W3S5Te (Cm), 2D form, 1 layer by PBE+D3(BJ) → cleaving energy 0.54 J/m2
CuMnAl2 (P4/mmm), (110) facet, 7.9 Å film by DFT (PBEsol) → net magnetization 0.62 μB per atom
Al2InSc2N5 (C2/m), (110) facet, 5.9 Å film by DFT (PBE) → ionization energy 3.57 eV
perovskite ZrBaS3, (001) facet, 13.9 Å film by HSE06@PBE → computed min. direct gap 2.093 eV; vs observed: bulk ZrBaS3 (Pnma): band gap = 1.94 eV (powder)
LiNaSe (F-43m) by DFT (PBE) → lowest q = 0 optical phonon frequency ν_opt (minus sign if imaginary) 186.3 cm-1, orientationally averaged electronic relative permittivity εr,∞ 4.064
PdNiSi2 (P21/m), (001) surface, 5.8 Å film by rev-vdW-DF2 → work function 4.77 eV
WMoSe4 (Pmma), sheet, 3 layers by optB88-vdW → ionization energy 5.09 eV
Cs2SiF6 (Fm-3m) by MS2 → computed min. direct gap 7.857 eV